formula  space group  case  theory  remark  result  observed
HfTi2MoSi4  Pmmm, orthorhombic  -  optB86b-vdW  -  density of states N(E) averaged over approximately E_F ± 0.2 eV 0.599 states/eV per atom  -
zinc-blende CdSe  F-43m  +1.5% shear strain between [001] and [110]  TPSS  -  calculated lowest direct bandgap 0.679 eV  unstrained CdSe (zincblende, F-43m): band gap = 1.7 eV (300 K)
Co3Fe  Pm-3m, cubic  -  BLYP  -  magnetization M 1.89 μ_B/atom  -
ordered CdI1.5Cl0.5  R-3m, rhombohedral  -  vdW-DF-cx  -  atomic volume 33.5 Å3/atom  -
alpha-Rh2O3  -  (0001) biaxial strain, ε_∥ = +1.6%, ε_⊥ = 0  PBEsol  -  m_e* 2.33 mₑ  -
SrHg2PAs  P4mm, tetragonal  -  RPBE  doubtful  density of states N(E) averaged over approximately E_F ± 0.2 eV 0.064 states/eV per atom  -
CoNiAl2  P4/mmm, tetragonal  -  PBEsol  without LO-TO splitting  maximum zone-center phonon frequency (no LO-TO splitting) 385 cm-1  -
Ta5NbN6  Imm2, orthorhombic  +1.6% equibiaxial strain in (001)  PET-OMat-S (machine-learned potential)  -  E_strained − E_unstrained 10.71 meV atom⁻¹; average in-plane stress (tensile positive) 9.073 GPa  -
CuInCl4  P2/m  at 4 GPa  LDA  -  atomic volume 19.1 Å3/atom  -
W5Co2MnNi2  P4/mmm, tetragonal  -  MACE-MPA-0 (machine-learned potential)  without LO-TO splitting  maximum zone-center phonon frequency (no LO-TO splitting) 221 cm-1  -
CuGaW2O8  P2, monoclinic  -2% [100] uniaxial strain  PET-OMat-S (machine-learned potential)  -  E_strained − E_unstrained 2.139 meV atom⁻¹; axial stress under uniaxial loading (tensile positive) -3.033 GPa  -
Cd2ZnCl6  C2/m  +1.6% biaxial strain in the (010) plane, other dimensions held  HSE06@PBE  -  calculated energy gap 4.87 eV  -
Cd2SeTe  R-3m  -  HSE06+D4+SOC  -  calculated energy gap 0.00 eV  -
W2IrAg  Pmm2, orthorhombic  pressurized to 12 GPa  optB86b-vdW  -  atomic volume 14.8 Å3/atom  -
Co3NiSi8  Pm-3m, cubic  -  revPBE  doubtful  density of states N(E) averaged over approximately E_F ± 0.4 eV 0.289 states/eV per atom  -
MnBiTe3  C2/m, monoclinic  -  SevenNet-0 (machine-learned potential)  doubtful: it includes the strain energy of another functional's geometry  formation energy from the elements -0.13 eV atom⁻¹  -
Lu2Si2O7  C2/m  -  r²SCAN  -  hole effective mass (harmonic mean over directions) 2.745 mₑ  -
InAl3As4  Amm2  -1.5% biaxial strain in the (010) plane, other dimensions held  PBE0@PBE  -  calculated lowest direct bandgap 2.500 eV  -
WMoB  P3m1, trigonal  -  PET-OMat-S (machine-learned potential)  without LO-TO splitting  maximum zone-center phonon frequency (no LO-TO splitting) 680 cm-1  -
simple cubic Si  -  -1% equibiaxial strain in (111)  r2SCAN+D3(BJ)  -  density of states N(E) averaged over approximately E_F ± 0.2 eV 0.382 states/eV per atom; mean carrier speed at the Fermi energy 13.51 10⁵ m/s; E_strained − E_unstrained 1.509 meV atom⁻¹; average in-plane stress (tensile positive) -1.301 GPa  -
Na2GeO3  Cmc21, orthorhombic  -  AM05  -  hole effective mass (harmonic mean over directions) 3.472 mₑ  -
HfO2  P42/nmc, tetragonal  +2.4% [001] uniaxial strain, lateral dimensions fixed  AM05  -  E_strained − E_unstrained 5.745 meV atom⁻¹; axial stress under uniaxial loading (tensile positive) 6.598 GPa  -
Y2Pd2Pb  P4/mbm, tetragonal  -  PBEsol  -  atomic volume 21.8 Å3/atom  volume = 21.95 Å³/atom (diffraction)
NbTa2  P-3m1  -  PBE  -  density of states N(E) averaged over approximately E_F ± 0.2 eV 1.321 states/eV per atom; mean carrier speed at the Fermi energy 3.763 10⁵ m/s  -
Mn2CuAuIn8  P422, tetragonal  +2% [110] uniaxial strain  PBEsol  -  density of states N(E) averaged over approximately E_F ± 0.4 eV 0.555 states/eV per atom; spin polarization ratio near the Fermi energy 1.57 %; maximum local spin moment 3.281 Bohr magnetons  -
2H-SiC  P63mc  +0.75% biaxial strain in the (0001) plane  PBE0@PBE  -  calculated lowest direct bandgap 5.631 eV  unstrained SiC (3C, F-43m): smallest direct gap = 6.0 eV (298 K)
AlBP2  R3m  -  PBE  -  atomic volume 16.2 Å3/atom  -
MnS  P63/mmc, hexagonal  pressurized to 3 GPa  PBE  -  atomic volume 15.2 Å3/atom  MnS (F-43m) at ambient pressure: volume = 21.95 Å³/atom (diffraction)
CdPbO2  -  atomically thin sheet, biaxial strain ε_∥ = -1%  PBEsol  -  hole effective mass (harmonic mean over directions) 0.597 mₑ; E_strained − E_unstrained 1.861 meV atom⁻¹; mean in-plane stress (σ_xx + σ_yy)/2 (negative in compression) -0.622 N/m  -
wurtzite InN  P63mc, hexagonal  -1.5% equibiaxial strain in (0001)  PBEsol  -  lowest zone-center optical phonon frequency (negative if imaginary) 80.50 cm-1  -
BAl3P2As2  P3m1, trigonal  -  optB88-vdW  without LO-TO splitting  maximum zone-center phonon frequency (no LO-TO splitting) 657 cm-1  -
LuAlO3  R3m, rhombohedral  -2% equibiaxial strain in (0001)  PBE  -  calculated energy gap 3.74 eV  -